DFT results

DD-r²SCANH run on 8H-silicon carbide, uniaxial [0001] strain of +1.5% finished: theoretical smallest direct gap = 4.164 eV; vs expt.: unstrained SiC (cubic, F-43m): smallest direct gap 6.0 eV (300 K)
r²SCAN run on Ga2AlN3 in Imm2, +1% biaxial strain in the (001) plane finished: theoretical smallest direct gap = 2.901 eV; vs expt.: Ga2AlN3 (alloy, P63mc): band gap 4.09 eV (film, photoluminescence peak)
HISS+SOC run on Sn2Pb3S2Se3 in No. 160 (remark: doubtful: the cells may differ in a second way, such as a distortion that only some of them made, so their differences needn't come from the stated change) finished: theoretical smallest direct gap = 0.587 eV
r²SCAN0 run on Ga5InSb6 in No. 146, (0001)-plane biaxial strain: +2% finished: theoretical smallest direct gap = 1.085 eV
HSE run on stannite CZTS, uniaxial ε_[100] = +2.25%, ε_⊥ = 0 finished: theoretical smallest direct gap = 1.174 eV, energy relative to the unstrained cell = 3.016 meV/atom, uniaxial stress, positive in tension = 2.115 GPa
DFT-LDA run on rubidium iodide (RbI) in No. 194 finished: theoretical smallest direct gap = 3.654 eV; vs expt.: RbI (NaCl structure, Fm-3m): band gap 6.3 eV
DD-RSH-CAM run on sodium lutetium sulfide (NaLuS2) in No. 166, (0001)-plane biaxial strain: -3% finished: theoretical smallest direct gap = 4.711 eV
PBEsol+D3(BJ) run on Li7O2Cl3 in I4/mmm finished: theoretical smallest direct gap = 5.174 eV
SCAN0 run on SnSi3 in P-3m1, at 6 GPa finished: theoretical smallest direct gap = 1.593 eV
DD-r²SCANH run on Al2AsSb in I-42d, +2.4% biaxial strain in the (001) plane, other dimensions held finished: theoretical smallest direct gap = 1.846 eV
HISS run on Cu2SiS3 in No. 36, (010)-plane biaxial strain: +1.5% finished: theoretical smallest direct gap = 3.043 eV; vs expt.: unstrained Cu2SiS3 (Cc): band gap 2.56 eV (powder)
HSE run on Pb4STe3 in No. 12, uniaxial [010] strain of -0.75% finished: theoretical smallest direct gap = 1.135 eV
DFT-LDA run on Al2PAs in R3m finished: theoretical smallest direct gap = 2.118 eV
AM05 run on LaLuCu2O4 in P-3m1 finished: theoretical smallest direct gap = 2.499 eV
evGW0@r²SCAN run on ScRbCs2F6 in No. 225 finished: theoretical smallest direct gap = 10.61 eV
DD-r²SCANH run on scheelite-type zirconium germanate, (001)-plane biaxial strain: +4.5% finished: theoretical smallest direct gap = 5.956 eV